Calculated properties

α-cristobalite SiO2 [P41212] by DFT (r2SCAN) (remark: signs depend on the cell's orientation) -> linear EO (Pockels) coefficient r41 0.04 pm/V
spinel MnLu2Se4 by r²SCAN+rVV10 and PBEsol+U -> static dielectric constant κ 14
CsDyZnSe3 [Cmcm] by r²SCAN+rVV10 and r²SCAN -> strongest infrared line wavenumber 128 cm^-1, maximum IR mode intensity 336 km/mol, total IR intensity 983 km/mol, highest infrared-active longitudinal optical mode frequency 245 cm^-1
Rb2Se2 [P-62m], conduction electrons by r²SCAN + spin-orbit coupling (remark: The undoped crystal's own electrons and holes change the coefficient by 10 μV/K or more up to 10¹⁸ per cm³ at 900 K, and the second set's often at heavier doping and lower temperature too. Those values hang on the gap, and on giving electrons and holes the same relaxation time. r2SCAN usually makes a gap too narrow. HSE06 gives these bands a gap of 1.74 eV) -> thermoelectric power (TEP) at 900 K with doping of 1e+18 per cubic centimetre -652 μV/K, thermoelectric power (TEP) at 900 K with doping of 1e+19 per cubic centimetre -478 μV/K, thermoelectric power (TEP) at 900 K with doping of 1e+20 per cubic centimetre -288 μV/K, thermoelectric power (TEP) at 900 K with doping of 1e+21 per cubic centimetre -122 μV/K
SnCa2Te3 [Immm] by r²SCAN + spin-orbit coupling (remark: The undoped crystal's own electrons and holes change the coefficient by 10 μV/K or more up to 10¹⁸ per cm³ at 900 K, and the second set's often at heavier doping and lower temperature too. Those values hang on the gap, and on giving electrons and holes the same relaxation time. r2SCAN usually makes a gap too narrow. HSE06 gives these bands a gap of 1.51 eV) -> intrinsic conductivity per unit relaxation time (σ/τ) at T = 600 K 0.00015 ×10¹⁸ per Ω m s, intrinsic conductivity per unit relaxation time (σ/τ) at T = 900 K 0.016 ×10¹⁸ per Ω m s
GaAlO3 [Pna21] by DFT (r2SCAN) (remark: signs depend on the cell's orientation) -> piezoelectric stress constant (e15) -0.42 C m⁻², piezoelectric stress constant (e24) -0.27 C m⁻², piezoelectric stress constant (e31) -0.09 C m⁻², piezoelectric stress constant (e32) 0.19 C m⁻², piezoelectric stress constant (e33) -0.61 C m⁻²
WZ AlAs by DFT (r2SCAN) (remark: without LO-TO splitting) -> maximum zone-center phonon frequency (no LO-TO splitting) 366 cm^-1; vs observed: AlAs (zinc blende, F-43m): highest zone-centre phonon = 363 cm⁻¹ (Raman)
IrZnSr2O6 [I4/m] by DFT (r2SCAN) -> largest phonon frequency in the Brillouin zone 767 cm^-1, mean vibrational frequency 299 cm^-1, Debye characteristic temperature from the first moment of the phonon spectrum 574 K, widest phononic band gap 111 cm^-1, zero-point energy 55.7 meV per atom, cV(298 K) 0.385 J/(g K)
CuBiOSe [P4/nmm] by DFT (r2SCAN) -> highest infrared-active longitudinal optical mode frequency 494 cm^-1
Al2MgTe4 [I-4], at 300 K by r²SCAN+rVV10 -> κph ∥ a 4.6 W m-1 K-1, κL,b 4.6 W m-1 K-1, phonon thermal conductivity parallel to c 6.0 W m-1 K-1
Sr3LaC2N4F5 [Cm] by DFT (r2SCAN) (remark: signs depend on the cell's orientation) -> piezoelectric stress constant (e31) 0.09 C m⁻², piezoelectric stress constant (e32) -0.08 C m⁻², piezoelectric stress constant (e33) 0.11 C m⁻², piezoelectric stress constant (e35) -0.04 C m⁻²
Sr4O4Se3 [Pm] by DFT (r2SCAN) -> highest linear electro-optical (Pockels) coefficient 2.90 pm/V, largest product of the cubed refractive index and the Pockels coefficient 24.8 pm/V, largest electro-optic n³r normalised to the permittivity along the field 2.14 pm/V